Computed values

DFT (PBE) predicts that the (10-10) surface of CoAg (R-3m) (3.9 Å film) has a magnetic moment of 0.95 μB per atom.
DFT (PBEsol) predicts that AgCo3 (Pm-3m) has a magnetic moment of 1.29 μB per atom.
DFT (PBE) predicts that a (111)-oriented slab of Ni3Pt (~8 Å thick, outermost Pt replaced by Ge) has a magnetic moment of 0.39 μB per atom.
rev-vdW-DF2 predicts that H2FeO2 (P-3m1) has a magnetic moment of 0.80 μB per atom.
DFT (PBE) predicts that a Ni(001) slab (film 8.8 angstroms in thickness) has a magnetic moment of 0.67 μB per atom.
DFT (PBEsol) gives the (0001) surface of ilmenite-type MnNiO3 (R-3) (18.2 Å film) (remark: not the ground state; doubtful) a magnetic moment of 0.99 μB per atom.
HSE06 hybrid DFT predicts that VZr2HfN4 (Cmmm) has a magnetic moment of 0.23 μB per atom.
PW91 gives a (111)-oriented slab of Co (~8 Å thick, outermost Co replaced by Au) a magnetic moment of 0.83 μB per atom.
DFT-LDA gives the (110) surface of Fe2CoNi (P4/mmm) (8.1 Å film) a magnetic moment of 1.94 μB per atom.
revPBE predicts that a Mn2CsP2(101) slab (I4/mmm) (film 7.3 angstroms in thickness) has a magnetic moment of 0.98 μB per atom.
r2SCAN meta-GGA predicts that a sheet of ZrVS4 has a magnetic moment of 0.17 μB per atom.
DFT-LDA gives VZrSe2Te2 (Pm) a magnetic moment of 0.18 μB per atom.
SCAN predicts that ZnNi2Co2La (Ama2) has a magnetic moment of 0.50 μB per atom.
DFT (PBEsol) gives the (110) surface of D03 Fe3Ga (Fm-3m) (6.0 Å film) a magnetic moment of 1.74 μB per atom.
Experimentally, FeGaO3 (orthorhombic Pc2_1n, Pna21) has a saturation moment per atom of 0.09 μB (ceramic, 5 K, vibrating sample magnetometry). r2SCAN+rVV10 gives LiNbO3-type FeGaO3 (R3c) (remark: not the ground state) a magnetic moment of 1.00 μB per atom.
DFT-LDA predicts that VHfSe4 (P2/m) has a magnetic moment of 0.18 μB per atom.
WC predicts that the (100) surface of Fe2As (P4/nmm) (5.4 Å film) has a magnetic moment of 1.49 μB per atom.
DFT (PBEsol) gives TaFePb2O6 (Fm-3m) (remark: not the ground state) a magnetic moment of 0.49 μB per atom.
LDA+U gives monoclinic NiNaO2 a magnetic moment of 0.25 μB per atom.
DFT (PBEsol) predicts that a Ni2WTi(110) slab (P4/mmm) (film 3.7 angstroms in thickness) has a magnetic moment of 0.00 μB per atom.
rev-vdW-DF2 gives a 2D form of Fe2SeTe (P4mm) (2L) a magnetic moment of 0.89 μB per atom.
r2SCAN meta-GGA gives a sheet of FeOCl (Pmmn) (1 layer) (remark: not the ground state) a magnetic moment of 1.67 μB per atom.
DFT (PBEsol) predicts that a ZnMn(110) slab (Pm-3m) (film 8.3 angstroms in thickness) has a magnetic moment of 1.57 μB per atom.
DFT (PBE) gives the (10-10) surface of L11 CoPt (R-3m) (6.2 Å film) a magnetic moment of 1.15 μB per atom.